Q: What does SevenNet-0 (machine-learned potential) give for trigonal Cd₃O₂Se (No. 164)?
A: The volume is 16.3 Å³/atom.

Task: estimate the vdW-DF result for Co2Pd3Si10 (I4/mmm).
Answer: density of states within about 0.4 eV of the Fermi level 0.342 states/eV per atom

Experiment gives unstrained BaTiO3 (perovskite, P4mm) a band gap of 3.3 eV (approximate).
Q: What does optB86b-vdW+U give for rhombohedral BaTiO3 (R3m) (+0.8% biaxial strain in the (0001) plane) (remark: doubtful)?
A: The computed band gap is 2.11 eV.

Q: What does PBE+D3(BJ) give for monoclinic CaCdBr₄ (No. 10) (uniaxially strained by -3% along [001])?
A: The lowest optical phonon at the zone centre (negative if imaginary) is 49.66 cm⁻¹ and the mean electronic relative permittivity is 3.721.

Q: What does PBE+D3 give for orthorhombic BSi₂N (No. 25)?
A: The density of states within about 0.2 eV of the Fermi level is 0.179 states/eV per atom and the mean Fermi velocity is 8.086 10⁵ m/s.

Task: estimate the DFT (PBE) result for B2 NiMn (at p = 10 GPa).
Answer: magnetic moment 2.15 μB/atom

Task: estimate the DFT (PBE) result for hexagonal TaAl (No. 187).
Answer: density 9.993 g/cm³, mean distance to the nearest neighbour 2.869 Å, lattice constant a 2.936 Å, lattice constant c 4.629 Å and mean distance from the Ta site to its 12 nearest neighbours 2.902 Å

Q: What does DFT (PBE) give for monoclinic RuCo₂NiSi₈ (No. 12) ((010) in-plane biaxial strain of +0.5%) (remark: doubtful: the average over energy may be far from the value at the Fermi level itself, and can even change the other way)?
A: The density of states within about 0.4 eV of the Fermi level is 0.375 states/eV per atom.

Task: estimate the r2SCAN meta-GGA result for tetragonal WMoAgAl₅ (No. 123) ((100) in-plane biaxial strain of +3.6%).
Answer: density of states within about 0.2 eV of the Fermi level 0.179 states/eV per atom, energy relative to the unstrained cell 26.89 meV/atom and mean in-plane stress, positive in tension 7.312 GPa

Task: estimate the r2SCAN meta-GGA result for GeSi2C3 (P63mc).
Answer: density 4.205 g/cm³, mean distance to the nearest neighbour 1.897 Å, lattice constant a 3.127 Å, lattice constant c 15.38 Å and mean distance from the Ge site to its 4 nearest neighbours 1.950 Å

Q: What does DFT-LDA give for monoclinic NbPt₂S₆ (No. 12)?
A: The computed band gap is 0.00 eV.

Task: estimate the DFT (PBE) result for monoclinic ScCu₂InO₄ (No. 10) ((001) in-plane biaxial strain of -1%).
Answer: lattice constant a 5.689 Å, lattice constant b 3.270 Å, lattice constant c 6.112 Å, density 5.378 g/cm³, mean distance to the nearest neighbour 1.928 Å and shortest distance from In to its first shell of neighbours 2.189 Å

Q: What does PET-OMat-S+D3(BJ) (machine-learned potential) give for rhombohedral AgBiO₂ (No. 166)?
A: The volume is 18.4 Å³/atom.

Task: estimate the SevenNet-l3i5+D3(BJ) (machine-learned potential) result for trigonal Cs₂AgGaCl₆ (No. 164) (uniaxially strained by +1.6% along [0001]).
Answer: energy relative to the unstrained cell 0.784 meV/atom and uniaxial stress, positive in tension 0.538 GPa

As measured, KFeCl3 (Pnma) has a volume of 23.71 Å³/atom (diffraction).
Q: What does DFT (PBEsol) give for orthorhombic KFeCl₃ (No. 62)?
A: The volume is 22.3 Å³/atom.

Q: What does r2SCAN+rVV10 give for rhombohedral In₃Sc₂N₅ (No. 166)?
A: The hole mass (harmonic mean over directions) is 0.429 m_e.

Task: estimate the DFT (PBE) result for a sheet of SnZnSSe (remark: doubtful: it relaxed to a cell whose proportions differ from the given one's by over 8%).
Answer: electron affinity 4.54 eV

Task: estimate the PBE+U result for ScZn2CrO5 (P63/mmc).
Answer: lattice constant a 3.315 Å and lattice constant c 22.65 Å

Task: estimate the PBEsol+D3(BJ) result for Ag2ZnSnS4 (I-42m).
Answer: computed smallest direct gap 0.276 eV

Task: estimate the r2SCAN meta-GGA result for monoclinic MnCoGeO₄ (No. 12).
Answer: largest spin moment on one atom 4.480 μB

Task: estimate the r2SCAN meta-GGA result for Ga5AlSb6 (P3m1) (+1.5% biaxial strain in the (11-20) plane).
Answer: computed smallest direct gap 0.257 eV

Q: What does PBE0@PBE give for monoclinic SnPb₃Se₂Te₂ (No. 6) (remark: doubtful: the step to a band edge, which was taken from another method's bands, may not hold here)?
A: The computed band gap is 1.27 eV.

Q: What does PET-MAD-S 1.6 (machine-learned potential) give for monoclinic InSbAl₂As₄ (No. 6)?
A: The volume is 26.5 Å³/atom.

Q: What does PET-OMAD-S (machine-learned potential) give for Zn3GeSSe2Te (Pm)?
A: The volume is 23.0 Å³/atom.

Q: What does PBE+D3(BJ) give for monoclinic InGaS₂ (No. 6)?
A: The electron effective mass is 0.19 m_e.

Q: What does PET-OMat-S (machine-learned potential) give for trigonal Ga₃Al₃N₅Sb (No. 156)?
A: The volume is 13.7 Å³/atom.

Task: estimate the DFT-LDA result for wurtzite aluminum monophosphide.
Answer: lowest optical phonon at the zone centre (negative if imaginary) 99.80 cm⁻¹

Task: estimate the DFT (PBEsol) result for CdZnSe2 (P-4m2).
Answer: bulk modulus 58 GPa

Task: estimate the rev-vdW-DF2 result for orthorhombic Sn₂SSe (No. 31).
Answer: longest distance from S to its first shell of neighbours 2.714 Å

Task: estimate the HSE06 hybrid DFT result for trigonal YGaN₂ (No. 156) ((0001) in-plane biaxial strain of -1.2%).
Answer: computed smallest direct gap 2.504 eV

Q: What does PET-MAD-S 1.6 (machine-learned potential) give for tetragonal SnSiGe₂ (No. 115) (uniaxially strained by -2% along [100])?
A: The lowest optical phonon at the zone centre (negative if imaginary) is 74.44 cm⁻¹.

Task: estimate the DFT (PBE) result for cubic TaMnCoAl (No. 216).
Answer: lattice constant a 5.949 Å, density 10.15 g/cm³, mean distance to the nearest neighbour 2.576 Å, shortest distance from Co to its first shell of neighbours 2.576 Å and longest distance from Co to its first shell of neighbours 2.576 Å